First-principles data

Compound	Symmetry	experiment	Method	Spin moment of Ce [μB]
cerium hexaboride	Pm-3m	ordered moment = 0.7 μB (CaB6 type, for Ce, 1.3 K)	optB86b-vdW	0.69
CeNiC2	Amm2	ordered moment = 0.25 μB (orthorhombic CeNiC2 type, for Ce, neutron diffraction)	BEEF-vdW	0.78